{"formula": "GeSi2C2Sn", "sg": "P3m1", "case": "P_Si defect (next to 4 C), substitution level 1/8", "xc": "PBEsol", "substitution energy [eV]": 1.52}
{"formula": "SnSi4C2Ge3", "sg": "Cm", "case": "P_Ge defect (site 3 of 3), substitution level 1/9", "xc": "r2SCAN", "lattice constant a [Å]": 12.14, "lattice constant b [Å]": 3.682, "lattice constant c [Å]": 8.933, "mean distance from the doped site to its 4 nearest neighbours [Å]": 2.339, "change in volume per atom [%]": -0.980}
{"formula": "Ge2Si", "sg": "Pmn2_1", "case": "neutral V_Si defect (site 1 of 2), supercell of 24 atoms", "xc": "r2SCAN", "mean outward shift of the defect site's first shell of neighbours [Å]": -0.200, "largest shift of a host atom [Å]": 0.355}
{"formula": "Mg2Cd2HgTe3Se2", "sg": "C2", "xc": "r2SCAN", "hole mass (harmonic mean over directions) [m_e]": 0.308, "energy of mixing from Mg2Cd2HgTe5 and Mg2Cd2HgSe5 in the C2 structure [meV/atom]": 22.00}
{"formula": "TeSe", "sg": "C2", "xc": "PBEsol", "energy of formation [eV per atom]": -0.02}
{"formula": "Pt4Ni2Si3", "sg": "Amm2", "xc": "PET-OMat-S (machine-learned potential)", "bulk modulus [GPa]": 193}
{"formula": "TaAsP (100) surface", "sg": "C2/m", "case": "11.9 Å thick layer", "xc": "PET-OMat-S (machine-learned potential)", "surface energy [J/m²]": 1.30}
{"formula": "Cd2PCl (11-20) surface", "sg": "P3m1", "case": "6.5 Å thick layer", "xc": "PBE+D3(BJ)", "electron affinity [eV]": 4.17}
{"formula": "ordered Ga0.75Al0.25N", "sg": "P3m1", "xc": "PBEsol", "calculated band gap [eV]": 2.31, "measured": "Ga0.75Al0.25N (alloy, P63mc): band gap 3.95 eV (film, 106 nm, 300 K, spectroscopic ellipsometry)"}
{"formula": "TiNbRu4Al2", "sg": "P4/mmm", "case": "neutral V_Al defect (site 1 of 2), 32-atom supercell, elemental reference states", "xc": "MACE-MPA-0 (machine-learned potential)", "defect formation energy [eV]": 4.37}
{"formula": "Ta2VC3", "sg": "P-3m1", "xc": "PET-OMat-S (machine-learned potential)", "energy of formation [eV per atom]": -0.56}
{"formula": "VPtNi (010) surface", "sg": "Imm2", "case": "5.5 Å thick layer", "xc": "PBE", "surface energy [J/m²]": 2.72}
{"formula": "GaAl4P5", "sg": "I-4", "case": "(100) surface, 4.4 Å film", "xc": "PBEsol", "calculated smallest direct gap [eV]": 0.725}
{"formula": "CuPt-type In0.5Ga0.5P (11-20) surface", "case": "8.1 Å thick layer", "xc": "LDA", "remark": "doubtful: it includes the strain energy of another functional's geometry", "surface energy [J/m²]": 0.80}
{"formula": "TaNb3As4P4", "sg": "Cm", "xc": "PET-MAD-S 1.6 (machine-learned potential)", "volume [Å³ per atom]": 17.2}
{"formula": "GaAlBAs3", "sg": "P3m1", "case": "Zn_Ga defect, substitution level 1/9", "xc": "PET-OMat-S (machine-learned potential)", "substitution energy [eV]": 0.38}
{"formula": "SiGe5N8", "sg": "R-3m", "xc": "PBEsol", "bulk modulus [GPa]": 244}
{"formula": "anhydrite (CaSO4)", "sg": "Cmcm", "xc": "PBEsol", "energy of formation [eV per atom]": -2.33, "measured": "formation enthalpy -1432.7 kJ/mol, or -2.4748 eV/atom (298 K)"}
{"formula": "cubic K2SiF6 (110) surface", "case": "11.5 Å thick layer", "xc": "PBEsol", "surface energy [J/m²]": 0.18}
{"formula": "AlCu", "sg": "Pmmn", "xc": "r2SCAN", "remark": "doubtful: it includes the strain energy of another functional's geometry", "energy of formation [eV per atom]": -0.15, "measured": "AlCu (η2, C2/m): formation enthalpy -39.9 kJ/mol"}
{"formula": "NaCuZn2H6", "sg": "Fm-3m", "xc": "PBE", "density [g/cm³]": 3.967, "mean distance to the nearest neighbour [Å]": 1.950, "lattice constant a [Å]": 7.205, "mean distance from Na to its 12 nearest neighbours [Å]": 2.547, "mean distance from Cu to its 12 nearest neighbours [Å]": 2.547}
{"formula": "Pb2ZrNbO6", "sg": "P4/m", "xc": "PBE", "density of states within about 0.4 eV of the Fermi level [states/eV per atom]": 0.321}
{"formula": "Hf5C2N3", "sg": "C2/m", "case": "O_C defect, substitution level 1/6", "xc": "PBEsol", "substitution energy [eV]": -3.31}
{"formula": "PtPdSe4", "sg": "P2_1/c", "xc": "PBEsol", "volume [Å³ per atom]": 21.9}